Computed values

Ca2CdS2Se [Cmcm, #63] | a fit to the RPA's screening (on r2SCAN's bands) | screening parameter μ 1.20 Å⁻¹
1T'-TaTe2 | r2SCAN+rVV10 | exfoliation energy normalised by in-plane area 27.2 meV Å⁻²
Zr2SiAs3 [P-4m2] | r2SCAN | electrical resistivity of a square nanowire 8 nm wide at 300 K (r2SCAN, with any SOC correction) 42.6 μΩ·cm | electron transport relaxation time τtr at 300 K (Drude model, r2SCAN, incl. any SOC correction) 10.9 fs | r2SCAN Ziman electron-phonon resistivity at 77 K, SOC-corrected where applicable 4.29 μΩ·cm | unscreened plasma frequency (r2SCAN, spin-orbit corrected where applicable) 3.80 eV | (1/ρ)(dρ/dT) of the phonon-limited resistivity at 300 K in r2SCAN with any SOC correction 0.371 % per K | electrical resistivity anisotropy ratio (max/min) 6.64
K2NiF4-type Ca2O4Si | r2SCAN0 | volume 10.4 A^3/atom [experiment: Ca2O4Si (P21/c): volume = 12.32 Å³/atom (diffraction)]
Co13Fe4Sm2 [R3m, #160] | r2SCAN | modulus of rigidity 55 GPa | modulus of elasticity 147 GPa
Fe3Y [R-3m, #166] | r2SCAN | highest magnetic moment on any atom 2.69 μB | μ_0M_s 1.20 T | absolute DOS spin polarization at EF 47 % | ferromagnetic stabilization energy relative to the lowest competing magnetic order 103 meV per magnetic atom [experiment: ordered moment = 1.77 μB (polycrystal, for Fe, 2 K, mean over Fe sites), net moment = 1.22 μB/atom (at a low temperature)]
Cu2GeO3 [Cmc21, #36] | r2SCAN | r2SCAN Boltzmann-transport lattice thermal conductivity κl along the best-conducting direction at 300 K 2.75 W/mK
C3HfZr2 [P-3m1, #164] | the Boltzmann equation for a metal (on r2SCAN's electron-phonon coupling, with PBEsol's spin-orbit correction) | electronic mean free path ℓ at T = 300 K from r²SCAN, with any spin–orbit coupling correction included 24.9 nm | phonon contribution to the electrical resistivity at 300 K at the r2SCAN level, with any spin-orbit coupling (SOC) correction included 15.91 μΩ·cm | electrical resistivity of a square nanowire 8 nm wide at 300 K (r2SCAN, with any SOC correction) 57.9 μΩ·cm | electron transport relaxation time τtr at 300 K (Drude model, r2SCAN, incl. any SOC correction) 29.4 fs | electrical resistivity anisotropy ratio (max/min) 1.00 | electron-phonon resistivity at 300 K along the direction of highest conductivity 15.88 μΩ·cm
As3Cd2Ge2P [C2, #5] | Boltzmann equation in r2SCAN | coherence fraction κC/(κP + κC) at 300 K from r2SCAN BTE calculations 0.81 % | κL,max/κL,min at 300 K (r2SCAN, BTE) 1.04 | κ_lat along the lowest-conductivity axis (T = 300 K, BTE, r²SCAN) 7.03 W/mK | r2SCAN average phonon linewidth-to-frequency ratio at 300 K 1.2 % | avg. lattice thermal conductivity (LTC) at 300 K with the r2SCAN meta-GGA 7.2 W/mK
N4Sr4Ti [P-1, #2] | HSE06 | calculated Eg (direct) 2.17 eV | calculated SOC-corrected band gap 1.97 eV
Ge3O12Sb4 [I-43d, #220] | HSEsol | formation enthalpy -1.55 eV atom⁻¹
AlW5 [Cmmm, #65] | r2SCAN | magnetic moment per atom 0.00 Bohr magnetons per atom